Calculated properties

FeHf10Sb5 [No. 97] was studied in PBE, where its volume equals 21 Å³/atom.
Within SevenNet-0 (machine-learned potential), 10H-SiC [P3m1] (-2% uniaxial strain along [0001]) is found to have a volume of 10 Å³/atom. When unstrained SiC (P3m1) is measured, the volume is 10.34 Å³/atom (diffraction).
Within GFN1-xTB (tight binding), Si3CGe2 [No. 156] (biaxially strained by -1.5% in the (10-10) plane) is found to have a volume of 20 Å³/atom.
GeSi3 [No. 115] (biaxially strained by +1.2% in the (100) plane) was studied in Tersoff (force field), where its volume equals 21 Å³/atom.
Zn4SiGe3N8 [No. 1] was studied in PET-OMAD-S (machine-learned potential), where its volume equals 12 Å³/atom.
Within PBE, AsGa4AlN6 [No. 156] is found to have a volume of 12 Å³/atom.
VMo2N3 [P63/mmc] was studied in PBEsol, where its volume equals 9 Å³/atom.
Within GFN1-xTB (tight binding), GaAs (gallium(III) arsenide) is found to have a volume of 24 Å³/atom. As measured, it has a volume of 22.59 Å³/atom (diffraction).